WSiC2 [P3m1] by PET-OMat-S (machine-learned potential) → elastic constant C44 58.07 GPa, Poisson's ratio (Hill average) 0.324
Ba2Pt3O8 [R-3m] by DFT-LDA → elastic constant C44 20.52 GPa, highest zone-centre vibration of the computed cell 622.8 cm⁻¹, Poisson's ratio (Hill average) 0.388, longitudinal speed of sound in a polycrystal 4.509 km/s, transverse speed of sound in a polycrystal 1.931 km/s, elastic Debye temperature 262.3 K
Mo1 N2 Nb1 [P-6m2, No. 187] by PET-MAD-S 1.6 (machine-learned potential) → elastic constant C44 146.2 GPa
TiCr3Fe4S8 [P-3m1] by SevenNet-l3i5 (machine-learned potential) (remark: not the ground state; doubtful: it relaxed to a cell whose proportions differ from the given one's by over 8%) → elastic constant C44 101.1 GPa, highest zone-centre vibration of the computed cell 419.5 cm⁻¹, energy of mixing from TiFeS2 and CrFeS2 in the P-3m1 structure 5.369 meV/atom
CoAl4 [R-3m] by SevenNet-l3i5 (machine-learned potential) → elastic constant C44 21.39 GPa
Ba3 Hf1 O5 [I4/mcm, No. 140] by SevenNet-0 (machine-learned potential) → elastic constant C44 26.13 GPa, highest zone-centre vibration of the computed cell 741.9 cm⁻¹, Poisson's ratio (Hill average) 0.302, longitudinal speed of sound in a polycrystal 3.786 km/s, transverse speed of sound in a polycrystal 2.017 km/s, elastic Debye temperature 249.5 K
La2 Lu1 O6 Sc1 [R3, No. 146] by SevenNet-l3i5 (machine-learned potential) → elastic constant C44 40.93 GPa, highest zone-centre vibration of the computed cell 572.3 cm⁻¹, Poisson's ratio (Hill average) 0.287, longitudinal speed of sound in a polycrystal 5.348 km/s, transverse speed of sound in a polycrystal 2.922 km/s, elastic Debye temperature 382.3 K
CdZnNF [P3m1] by SevenNet-0 (machine-learned potential) → elastic constant C44 7.89 GPa, Poisson's ratio (Hill average) 0.311, longitudinal speed of sound in a polycrystal 3.203 km/s, transverse speed of sound in a polycrystal 1.678 km/s, elastic Debye temperature 219.7 K
Ir1 O4 Sn1 [I4_1md, No. 109] by MACE-MPA-0 (machine-learned potential) → elastic constant C44 82.73 GPa, Poisson's ratio (Hill average) 0.329, longitudinal speed of sound in a polycrystal 5.776 km/s, transverse speed of sound in a polycrystal 2.917 km/s, elastic Debye temperature 426.0 K
Ag1 Co1 Cu2 [P-6m2, No. 187] by MACE-MPA-0 (machine-learned potential) → elastic constant C44 29.98 GPa, Poisson's ratio (Hill average) 0.349, longitudinal speed of sound in a polycrystal 4.314 km/s, transverse speed of sound in a polycrystal 2.075 km/s, elastic Debye temperature 292.1 K
As1 In2 P1 [I-42d, No. 122] by PET-OMAD-S (machine-learned potential) → elastic constant C44 38.96 GPa
YSc2N3 [I4/mmm] by PET-OMAD-S+D3(BJ) (machine-learned potential) → elastic constant C44 144.0 GPa, Poisson's ratio (Hill average) 0.185, longitudinal speed of sound in a polycrystal 8.825 km/s, transverse speed of sound in a polycrystal 5.487 km/s, elastic Debye temperature 786.8 K
Lu1 O3 Y1 [R3c, No. 161] by MACE-MPA-0 (machine-learned potential) → elastic constant C44 73.52 GPa, Poisson's ratio (Hill average) 0.293, longitudinal speed of sound in a polycrystal 5.733 km/s, transverse speed of sound in a polycrystal 3.101 km/s, elastic Debye temperature 425.3 K
Al2 O6 Sc1 Y1 [R3, No. 146] by r2SCAN+rVV10 → elastic constant C44 89.90 GPa, highest zone-centre vibration of the computed cell 739.7 cm⁻¹, energy of mixing from YAl3O6 and YSc3O6 in the R3 structure 69.70 meV/atom, Poisson's ratio (Hill average) 0.290, longitudinal speed of sound in a polycrystal 8.481 km/s, transverse speed of sound in a polycrystal 4.610 km/s
Mg2 O12 Pb1 S3 [P6_3/m, No. 176] by SevenNet-l3i5 (machine-learned potential) → elastic constant C44 26.58 GPa, highest zone-centre vibration of the computed cell 1200 cm⁻¹, Poisson's ratio (Hill average) 0.224, longitudinal speed of sound in a polycrystal 4.636 km/s, transverse speed of sound in a polycrystal 2.765 km/s, elastic Debye temperature 381.1 K
Li1 Na1 Nb1 O6 Ta1 [R3, No. 146] by MACE-MPA-0+D3(BJ) (machine-learned potential) → elastic constant C44 60.92 GPa, highest zone-centre vibration of the computed cell 912.0 cm⁻¹, energy of mixing from Li2TaNbO6 and Na2TaNbO6 in the R3 structure 20.21 meV/atom, Poisson's ratio (Hill average) 0.259, longitudinal speed of sound in a polycrystal 5.947 km/s, transverse speed of sound in a polycrystal 3.393 km/s
InGaNSb [R3m] by MACE-MPA-0 (machine-learned potential) → elastic constant C44 23.09 GPa
Rb4HCl3 [P4/mmm] by PET-MAD-S 1.6 (machine-learned potential) → elastic constant C44 6.04 GPa
Mg3CdZn4O8 [P3m1] by MACE-MPA-0+D3(BJ) (machine-learned potential) → elastic constant C44 33.25 GPa, highest zone-centre vibration of the computed cell 560.8 cm⁻¹, energy of mixing from CdZnO2 and MgZnO2 in the P3m1 structure 1.157 meV/atom, Poisson's ratio (Hill average) 0.369, longitudinal speed of sound in a polycrystal 6.019 km/s, transverse speed of sound in a polycrystal 2.746 km/s
Hf2Ti2CN3 [R-3m] by PET-OMat-S (machine-learned potential) → elastic constant C44 168.4 GPa
Br1 Cl2 P1 Sc2 [P4/mmm, No. 123] by GGA-PBE → elastic constant C44 18.56 GPa, highest zone-centre vibration of the computed cell 251.4 cm⁻¹, energy of mixing from Sc2PBr3 and Sc2PCl3 in the P4/mmm structure 21.91 meV/atom
Sn5Si2Ge3 [R3m] by PET-OMat-S (machine-learned potential) → elastic constant C44 24.15 GPa, highest zone-centre vibration of the computed cell 347.6 cm⁻¹, energy of mixing from SnGe and SnSi in the R3m structure 2.660 meV/atom
Mo3 Re1 [P4/mmm, No. 123] by SevenNet-l3i5 (machine-learned potential) → elastic constant C44 95.30 GPa, Poisson's ratio (Hill average) 0.380
S3 Sb2 Y4 [P-6m2, No. 187] by GGA-PBEsol (remark: doubtful: differences from other cells or methods may come from unequal k-meshes, smearings or other settings) → elastic constant C44 37.01 GPa, Poisson's ratio (Hill average) 0.304, longitudinal speed of sound in a polycrystal 4.644 km/s, transverse speed of sound in a polycrystal 2.465 km/s, elastic Debye temperature 275.0 K
Co10 Fe3 Ni1 [P3m1, No. 156] by MACE-MPA-0 (machine-learned potential) → elastic constant C44 47.40 GPa
Sn7Ge3Si2 [P3m1] by PET-MAD-S 1.6 (machine-learned potential) → elastic constant C44 22.19 GPa, Poisson's ratio (Hill average) 0.284, Vickers hardness (empirical estimate) 3.763 GPa
Bi2 Pd1 Pt1 Y2 [R3m, No. 160] by GGA-PBEsol (remark: doubtful) → elastic constant C44 41.99 GPa, Poisson's ratio (Hill average) 0.303, longitudinal speed of sound in a polycrystal 3.855 km/s, transverse speed of sound in a polycrystal 2.048 km/s, elastic Debye temperature 235.2 K
BiRuO3 [R3c] by GGA-PBEsol → elastic constant C44 88.45 GPa, Poisson's ratio (Hill average) 0.350
C1 Hf1 N1 Ti1 [P4/mmm, No. 123] by PET-MAD-S 1.6 (machine-learned potential) → elastic constant C44 144.6 GPa, Poisson's ratio (Hill average) 0.233, longitudinal speed of sound in a polycrystal 7.150 km/s, transverse speed of sound in a polycrystal 4.221 km/s, elastic Debye temperature 624.0 K; vs measured: C1 Hf1 N1 Ti1 (alloy, Fm-3m): Poisson's ratio = 0.21 (sound velocity)
Zn2SeS [P-4m2] by SevenNet-l3i5 (machine-learned potential) → elastic constant C44 35.45 GPa, Poisson's ratio (Hill average) 0.326, longitudinal speed of sound in a polycrystal 4.647 km/s, transverse speed of sound in a polycrystal 2.360 km/s, elastic Debye temperature 281.4 K
CdCl2 (cadmium dichloride) [P-3m1, No. 164] by PBE+D3(BJ) → elastic constant C44 5.57 GPa, Poisson's ratio (Hill average) 0.295
In5P4As [R3m] by GFN1-xTB (tight binding) → elastic constant C44 19.40 GPa